Simulation summary

A (11-20)-oriented surface of Bi1 In1 Te2 (R3m, rhombohedral) (11.0 Å thick film) was studied in DFT-r2SCAN, where its E_vac − E_VBM equals 4.49 eV.
Within DFT-HSE06, a (001)-oriented surface of Ba1 Cu2 S2 (Pnma, orthorhombic) (10.2 Å thick film) is found to have an E_vac − E_VBM of 3.22 eV.
A (11-20)-oriented surface of H1 K1 Na1 P1 (P3m1, trigonal) (7.4 Å thick film) was studied in DFT (LDA), where its E_vac − E_VBM equals 3.00 eV.
Within DFT-r2SCAN, the (110) surface of InSnI3 (C2/m) (8.6 Å film) is found to have an E_vac − E_VBM of 5.70 eV.
Within r2SCAN+D3(BJ), a 2D sheet of Ga3 In1 S1 Se3 (Pm, monoclinic) (layer count 1) (remark: doubtful) is found to have an E_vac − E_VBM of 6.21 eV.
A (010)-oriented surface of Cd1 Pb1 Sn1 Te3 (Imm2, orthorhombic) (9.4 Å thick film) was studied in DFT-PBEsol, where its E_vac − E_VBM equals 4.29 eV.
Within DFT-PBEsol, a (010)-oriented surface of Cd1 O6 Sr2 Te1 (C2/m, monoclinic) (11.5 Å thick film) is found to have an E_vac − E_VBM of 6.19 eV.
Within DFT-r2SCAN, a sheet of Pb2STe (remark: doubtful) is found to have an E_vac − E_VBM of 4.30 eV.
Within r2SCAN+rVV10, a sheet of Si2Se (Cmcm) (2 layers) is found to have an E_vac − E_VBM of 4.81 eV.
Within vdW-DF3-opt1, a (11-20)-oriented surface of Ba1 Be1 H1 P1 (P3m1, trigonal) (13.9 Å thick film) is found to have an E_vac − E_VBM of 3.85 eV.
A (100)-oriented surface of Cd1 S5 Zn4 (Imm2, orthorhombic) (5.8 Å thick film) was studied in r2SCAN+D3(BJ), where its E_vac − E_VBM equals 6.19 eV.
Within r2SCAN+D3(BJ)+SOC, a (0001)-oriented surface of hexagonal LaH3O3 (7.6 Å thick film) is found to have an E_vac − E_VBM of 5.83 eV.
A 2D sheet of F1 Ga1 S1 (Pnnm, orthorhombic) (4 monolayers) was studied in DFT-r2SCAN, where its E_vac − E_VBM equals 8.78 eV.
Within DFT-PBEsol, a (010)-oriented surface of Cu1 S1 Te1 Y1 (P2_1/c, monoclinic) (7.4 Å thick film) is found to have an E_vac − E_VBM of 5.08 eV.
A (010)-oriented surface of Bi1 Fr1 Pb1 (Imm2, orthorhombic) (7.2 Å thick film) was studied in DFT-r2SCAN, where its E_vac − E_VBM equals 3.44 eV.
A (100)-oriented surface of As1 In2 P1 (Pca2_1, orthorhombic) (3.6 Å thick film) was studied in DFT-r2SCAN, where its E_vac − E_VBM equals 5.62 eV.
Within DFT-r2SCAN, the (010) surface of Ga3Al2As4Sb (Cm) (4.1 Å film) is found to have an E_vac − E_VBM of 5.53 eV.
A (11-20)-oriented surface of rubidium hexafluorohafnate (P-3m1, trigonal) (12.2 Å thick film) was studied in DFT-PBEsol, where its E_vac − E_VBM equals 8.15 eV.
Within r2SCAN+D3(BJ), a (100)-oriented surface of Al2 Ga1 N3 (C2/m, monoclinic) (18.5 Å thick film) is found to have an E_vac − E_VBM of 4.79 eV.
A (101) film of Ca3W2N6 (about 8 Å thick (on the ordered crystal's own axes)) was studied in optB88-vdW, where its E_vac − E_VBM equals 4.59 eV.
Within OFR2, a (100)-oriented surface of Mg1 O2 Zn1 (P-4m2, tetragonal) (14.6 Å thick film) is found to have an E_vac − E_VBM of 5.41 eV.
Within DFT-r2SCAN, the (010) surface of MgPb2SnSe4 (C2/m) (10.4 Å film) is found to have an E_vac − E_VBM of 4.52 eV.
Within rev-vdW-DF2, a 2D sheet of At1 Po1 Rh1 (C2/m, monoclinic) (layer count 1) is found to have an E_vac − E_VBM of 4.63 eV.
Within N12-SX, the (11-20) surface of FrPbCO3F (P-6m2) (10.8 Å film) is found to have an E_vac − E_VBM of 6.18 eV.
Within SG4, a (100)-oriented surface of cesium silver bismuth chloride (I4/m, tetragonal) (15.1 Å thick film) is found to have an E_vac − E_VBM of 5.60 eV. Measurements on Cs2AgBiCl6 (Fm-3m) find an ionisation energy of 6 eV (film, UPS).
Within r2SCAN+D3(BJ)-ATM, a (010)-oriented surface of Ba3 P4 Zn2 (C2/m, monoclinic) (6.5 Å thick film) (remark: doubtful: the cells may differ in a second way, such as a distortion that only some of them made, so their differences needn't come from the stated change) is found to have an E_vac − E_VBM of 2.83 eV.
A (100)-oriented surface of As1 Ga2 P1 (Pca2_1, orthorhombic) (10.2 Å thick film) was studied in DFT-HSE06, where its E_vac − E_VBM equals 5.38 eV.
The (100) surface of Y2Ge3N4O3 (P-421m) (11.7 Å film) was studied in OFR2, where its E_vac − E_VBM equals 5.20 eV.
Within DFT-HSE06, a (110)-oriented surface of Cu2 S3 Zr1 (C2/m, monoclinic) (10.9 Å thick film) is found to have an E_vac − E_VBM of 6.08 eV.
Within DFT (LDA), a (010)-oriented surface of Al2 As3 Ga1 (Cmc2_1, orthorhombic) (10.4 Å thick film) is found to have an E_vac − E_VBM of 5.40 eV.
A (11-20)-oriented surface of Cd3 Mg1 S2 Se2 (R3m, rhombohedral) (8.4 Å thick film) was studied in DFT-PBEsol, where its E_vac − E_VBM equals 5.93 eV.
A (11-20)-oriented surface of As4 B1 Ga4 Sb1 (R3m, rhombohedral) (5.9 Å thick film) was studied in DFT-PBEsol, where its E_vac − E_VBM equals 4.74 eV.